| formula | space group | theory | minimum direct band gap (evGW0) [eV] | expt. |
|---|---|---|---|---|
| antimony trisulfide | P2$_1$/m, No. 11 | evGW0 from PBE | 1.67 | Sb2S3 (Pnma): smallest direct gap = 1.72 eV (single crystal, direct, optical absorption) |
| sodium oxide | Fm-3m, No. 225 | evGW0 from PBE | 4.43 | - |
| orthorhombic MgGeN2 | Pna21 | evGW0 from r²SCAN | 4.87 | MgGeN2 (Pna21): band gap = 4.28 eV (film, optical transmittance) |
| Rb$_4$AuCl$_3$ | P4/mmm, No. 123 | evGW0 from PBE | 4.61 | - |
| calcium imide | Pnma, No. 62 | evGW0 from PBE | 4.16 | - |
| cadmium germanium phosphide chalcopyrite | - | evGW0 from r²SCAN | 1.73 | band gap = 1.8 eV |
| potassium azide | C2/m, No. 12 | evGW0 from PBE | 8.06 | - |
| Tl$_3$VSe$_4$ | I-43m, No. 217 | evGW0 from r²SCAN | 2.68 | - |
| mercury(I) oxide | C2/c, No. 15 | evGW0 from r²SCAN | 1.94 | - |
| tellurium trioxide | Fd-3m, No. 227 | evGW0 from r²SCAN | 3.59 | - |
| boron nitride | P-6m2, No. 187 | evGW0 from PBE | 6.64 | BN (hexagonal layered, P63/mmc): smallest direct gap = 6.36 eV (film, 300 K, photocurrent excitation spectroscopy) |
| barium metaphosphate | P1, No. 1 | evGW0 from r²SCAN | 9.20 | - |
| LiVN$_2$ | I-42d, No. 122 | evGW0 from r²SCAN | 2.80 | - |
| CaCN2 | R-3m | evGW0 from PBE | 6.43 | - |
| Cs$_3$H(SH)$_2$ | C2/m, No. 12 | evGW0 from r²SCAN | 5.75 | - |
| HgZn$_2$S$_3$ | Imm2, No. 44 | evGW0 from r²SCAN | 2.36 | - |
| CsAu | Pm-3m | evGW0 from PBE | 2.92 | - |
| Ba$_4$Sb$_2$O | I4mm, No. 107 | evGW0 from r²SCAN | 1.65 | - |
| ordered GeI$_{0.5}$Cl$_{1.5}$ | Cm, No. 8 | evGW0 from r²SCAN | 2.75 | - |
| Sr3(AsO4)2 | R-3m | evGW0 from r²SCAN | 7.73 | - |
| alpha-copper gallium oxide | - | evGW0 from PBE | 3.38 | CuGaO2 (Pna21): band gap = 1.47 eV (powder, diffuse reflectance absorption edge) |
| zinc-blende GaP | F-43m | evGW0 from r²SCAN | 2.99 | smallest direct gap = 2.78 eV (E0 end point of the alloy series) |
| AgBSe$_2$ | I-42d, No. 122 | evGW0 from PBE | 2.80 | - |
| HgGaF$_4$ | P-1, No. 2 | evGW0 from r²SCAN | 6.24 | - |
| rubidium azide | Cmcm, No. 63 | evGW0 from PBE | 7.94 | - |
| Tl$_3$SbTe$_3$ | P1, No. 1 | evGW0 from PBE | 1.15 | - |
| ordered Na$_{0.5}$Li$_{0.5}$NbO$_3$ | R3, No. 146 | evGW0 from r²SCAN | 5.44 | - |
| La$_2$ZnO$_4$ | I4/mmm, No. 139 | evGW0 from r²SCAN | 3.77 | - |
| wurtzite-derived Mg$_2$PN$_3$ | - | evGW0 from r²SCAN | 6.82 | - |
| 1T-hafnium disulfide | - | evGW0 from PBE | 3.04 | - |
| Ba$_2$AgF$_7$ | P-1, No. 2 | evGW0 from r²SCAN | 4.45 | - |
| NiAs-type magnesium telluride | - | evGW0 from PBE | 3.19 | MgTe (F-43m): band gap = 3.6 eV |